First-principles data

| formula | space group | system | lab value | method | remark | result |
|---|---|---|---|---|---|---|
| RhNiZn2 | P4/mmm | - | - | vdW-DF-cx | - | volume 12.5 Å³/atom |
| HgMg$_3$S$_2$Se$_2$ | Pmm2 | - | - | PBEsol | - | shear modulus (Hill average) 15.70 GPa; Young's modulus (Hill average) 42.85 GPa; Poisson's ratio (Hill average) 0.365; longitudinal speed of sound in a polycrystal 4.228 km/s; transverse speed of sound in a polycrystal 1.951 km/s |
| Al$_3$AuGe$_2$Y$_3$ | P-62m | - | - | HSE06 | - | density of states within about 0.2 eV of the Fermi level 0.382 states/eV per atom |
| ZrTiF6 | Fm-3m | - | - | r²SCAN | not the ground state | formation energy -3.69 eV/atom |
| Be$_2$SnTe$_5$Zn$_2$ | Imm2 | - | - | optB88-vdW | - | formation energy -0.32 eV/atom |
| AlCu$_2$InS$_4$ | I-42m | with the lattice vectors of Cu$_2$GaAlS$_4$ | - | r²SCAN | without LO-TO splitting | highest zone-center phonon 501 cm-1 |
| Co$_4$N | Pm-3m | - | Co4N (Pm-3m): ordered moment = 1.75 μB (film, for Co, 17 K, polarised neutron reflectivity at 0.5 T) | LAK | - | density of states within about 0.2 eV of the Fermi level 0.880 states/eV per atom; spin polarisation near the Fermi level -88.41 %; largest spin moment on one atom 2.094 μB |
| PtRh$_2$Ru | I-4m2 | - | - | PBEsol+SOC | - | density of states within about 0.2 eV of the Fermi level 1.212 states/eV per atom |
| Lu$_2$SSi | R-3m | with the lattice vectors of Sc$_2$SiS | - | HSE06 | - | computed band gap 0.00 eV |
| HfSn$_2$Te$_6$ | P-3m1 | under biaxial strain of -1% in the (0001) plane | - | BEEF-vdW | - | volume 34.0 Å³/atom |
| CHfTi$_2$ | P6$_3$/mmc | - | - | r2SCAN+SOC | - | volume 15.3 Å³/atom |
| In$_3$LaY$_2$ | P4/mmm | - | - | RPA@r2SCAN | doubtful: it includes the strain energy of another functional's geometry | formation energy -0.56 eV/atom |